{"formula": "LiAuS2", "sg": "C2/m, monoclinic", "xc": "HSE06", "b-axis length [Å]": 3.506, "c-axis lattice parameter [Å]": 6.601, "D_calc [g cm⁻³]": 5.738, "⟨d_NN⟩ [Å]": 2.397, "β angle of the conventional unit cell [degrees]": 118.6}
{"formula": "Ag3F8", "sg": "P2_1/c, monoclinic", "xc": "PBEsol", "b-axis length [Å]": 11.54, "c-axis lattice parameter [Å]": 7.292, "β angle of the conventional unit cell [degrees]": 131.8, "experimental value": "a = 5.047, b = 11.054 Å (synchrotron powder XRD, on the paper's own axes)"}
{"formula": "Ga4TeSe3", "sg": "Pmn2_1, orthorhombic", "case": "substitutional aluminum on the gallium site (Al(Ga)) (site 3 of 4), 1-in-16 replacement", "xc": "r2SCAN+D3(BJ)", "remark": "doubtful", "b-axis length [Å]": 16.54}
{"formula": "MnFe2Ga3", "sg": "Cmmm, orthorhombic", "case": "substitutional ruthenium on the iron site (Ru(Fe)), 1-in-12 replacement", "xc": "r2SCAN", "b-axis length [Å]": 11.38, "c-axis lattice parameter [Å]": 3.741, "average of the 12 shortest interatomic distances from the doping site [Å]": 2.675, "lattice volume change on a per-atom basis [%]": 0.637}
{"formula": "magnesium metavanadate", "sg": "C2/m, monoclinic", "case": "substitutional arsenic on the oxygen site (As(O)) (2-fold site), 1-in-36 replacement", "xc": "PBEsol", "b-axis length [Å]": 3.490}
{"formula": "bromine nitrate", "sg": "P2_12_12_1, orthorhombic", "xc": "HSE06+D3", "remark": "doubtful: two programs disagree under rVV10", "b-axis length [Å]": 6.688, "experimental value": "a = 4.032, b = 6.849, c = 12.014 Å (single crystal, 190 K, single-crystal X-ray diffraction, on the paper's own axes)"}
{"formula": "TiPt3SSe7", "sg": "Cm, monoclinic", "case": "substitutional antimony on the platinum site (Sb(Pt)) (site 3 of 3), 1-in-6 replacement", "xc": "r2SCAN+D3(BJ)", "b-axis length [Å]": 3.679, "c-axis lattice parameter [Å]": 6.400, "average of the 6 shortest interatomic distances from the doping site [Å]": 2.673, "lattice volume change on a per-atom basis [%]": 2.004}
{"formula": "LaAlTa2O8", "sg": "Cm, monoclinic", "case": "substitutional fluorine on the oxygen site (F(O)) (site 4 of 8), dopant: F, 12.5%", "xc": "r2SCAN", "b-axis length [Å]": 3.900, "c-axis lattice parameter [Å]": 5.650, "average nearest-neighbor distance at the doped site [Å]": 1.989, "lattice volume change on a per-atom basis [%]": -0.140}
{"formula": "In7GaAs5Sb3", "sg": "Pm, monoclinic", "case": "substitutional selenium on the arsenic site (Se(As)) (site 4 of 5), 1-in-10 replacement", "xc": "r2SCAN", "remark": "doubtful", "b-axis length [Å]": 4.437, "c-axis lattice parameter [Å]": 17.68}
{"formula": "BaH2O7Br2", "sg": "C2/c, monoclinic", "case": "substitutional sulfur on the oxygen site (S(O)) (site 4 of 4), 1-in-14 replacement", "xc": "r2SCAN", "remark": "doubtful", "b-axis length [Å]": 7.952}
{"formula": "tungsten triselenide", "sg": "Cmcm, orthorhombic", "xc": "r2SCAN+rVV10", "remark": "doubtful: two programs disagree under rVV10", "b-axis length [Å]": 16.65}
{"formula": "Pb2SSe", "sg": "Cmmm, orthorhombic", "case": "substitutional tin on the lead site (Sn(Pb)) (next to 2 S and 4 Se), dopant: Sn, 12.5%", "xc": "HSE06", "b-axis length [Å]": 12.11, "c-axis lattice parameter [Å]": 8.561, "average of the 6 shortest interatomic distances from the doping site [Å]": 3.002, "lattice volume change on a per-atom basis [%]": -0.384}
{"formula": "Na2PbI4", "sg": "Cmmm", "case": "Sb substituting for Pb, 1 in 4", "xc": "r2SCAN", "remark": "doubtful", "b-axis length [Å]": 12.94}
{"formula": "potassium octahydrotriborate", "sg": "Cmcm, orthorhombic", "case": "substitutional gallium on the boron site (Ga(B)) (4-fold site), 1-in-12 replacement", "xc": "r2SCAN", "b-axis length [Å]": 8.188, "c-axis lattice parameter [Å]": 7.939, "lattice volume change on a per-atom basis [%]": 6.499}
{"formula": "ScCu2O4", "sg": "C2/c, monoclinic", "xc": "r2SCAN", "b-axis length [Å]": 9.354}
{"formula": "RbH2SeI", "sg": "Pmma", "case": "Cl substituting for I, 25% Cl", "xc": "r2SCAN", "b-axis length [Å]": 5.077}
{"formula": "orthorhombic CuGeO3", "sg": "Pmma", "case": "Ru substituting for Ge, 25% Ru", "xc": "r2SCAN+rVV10", "remark": "not the ground state", "b-axis length [Å]": 2.955, "c-axis lattice parameter [Å]": 4.827, "average of the 4 shortest interatomic distances from the doping site [Å]": 1.878, "lattice volume change on a per-atom basis [%]": 0.177}
{"formula": "behoite (BeH2O2)", "case": "substitutional boron on the beryllium site (B(Be)), 1-in-8 replacement", "xc": "r2SCAN", "b-axis length [Å]": 4.678, "c-axis lattice parameter [Å]": 7.004, "average of the 4 shortest interatomic distances from the doping site [Å]": 1.482, "lattice volume change on a per-atom basis [%]": 3.976}
{"formula": "PbO2", "sg": "Pnma", "case": "Ir substituting for Pb, 1 in 8", "xc": "r2SCAN", "b-axis length [Å]": 3.498, "c-axis lattice parameter [Å]": 5.555, "average of the 7 shortest interatomic distances from the doping site [Å]": 2.027, "lattice volume change on a per-atom basis [%]": -0.688}
{"formula": "Sr3Ga2As4", "sg": "C2/m, monoclinic", "case": "substitutional cadmium on the gallium site (Cd(Ga)), 1-in-6 replacement", "xc": "r2SCAN", "b-axis length [Å]": 4.185, "c-axis lattice parameter [Å]": 9.897, "average of the 4 shortest interatomic distances from the doping site [Å]": 2.734}
{"formula": "KHO", "sg": "P2₁/c, #14", "case": "Rb at the K position, 1 in every 24 substituted", "xc": "HSE06", "b-axis length [Å]": 3.974, "average of the 9 shortest interatomic distances from the doping site [Å]": 2.845}
{"formula": "pentatungsten trisilicide", "sg": "C2/c, monoclinic", "xc": "r2SCAN", "b-axis length [Å]": 9.616, "c-axis lattice parameter [Å]": 4.943}
{"formula": "Sn4As3S", "sg": "Cmmm, orthorhombic", "case": "substitutional lead on the tin site (Pb(Sn)) (next to 5 As and 1 S), 1-in-16 replacement", "xc": "r2SCAN", "remark": "doubtful: the cells may differ in a second way, such as a distortion that only some of them made, so their differences needn't come from the stated change", "b-axis length [Å]": 11.71, "lattice volume change on a per-atom basis [%]": 1.394}
{"formula": "Nb2Ni7", "sg": "C2/m", "case": "V substituting for Nb, 25% V", "xc": "r2SCAN", "remark": "doubtful", "b-axis length [Å]": 7.996, "c-axis lattice parameter [Å]": 6.150}
{"formula": "AsOF", "sg": "P2_1/c, monoclinic", "xc": "r2SCAN+D3(BJ)", "b-axis length [Å]": 4.536, "β angle of the conventional unit cell [degrees]": 112.0}
{"formula": "ScPtGa", "sg": "Pnma, orthorhombic", "case": "substitutional zirconium on the scandium site (Zr(Sc)), 1-in-8 replacement", "xc": "r2SCAN", "b-axis length [Å]": 4.320, "c-axis lattice parameter [Å]": 7.514, "average of the 14 shortest interatomic distances from the doping site [Å]": 3.039, "lattice volume change on a per-atom basis [%]": 0.198}
{"formula": "SrCl4", "sg": "P-1", "case": "I substituting for Cl (site 3 of 4), 1 in 24", "xc": "r2SCAN", "remark": "doubtful", "b-axis length [Å]": 7.969, "c-axis lattice parameter [Å]": 7.905}